Sr2Cu3O4Br2 (I4/mmm): calculated and measured properties

Lattice constant c
- calculated, DFT-PBEsol: 13.36 Å
- experiment: 13.306 Å (diffraction)

Volume
- calculated, r2SCAN+U: 18.34 Å³/atom
- calculated, DFT-PBE: 19.13 Å³/atom
- calculated, DFT-PBEsol: 18.03 Å³/atom
- calculated, MACE-MPA-0 (machine-learned potential): 19.17 Å³/atom
- calculated, SevenNet-l3i5 (machine-learned potential): 19.07 Å³/atom
- calculated, DFT (r2SCAN): 18.33 Å³/atom
- calculated, r2SCAN+rVV10: 17.95 Å³/atom
- experiment: 18.22 Å³/atom (diffraction)

Lattice constant a
- calculated, DFT-PBEsol: 5.449 Å
- experiment: 5.489 Å (diffraction)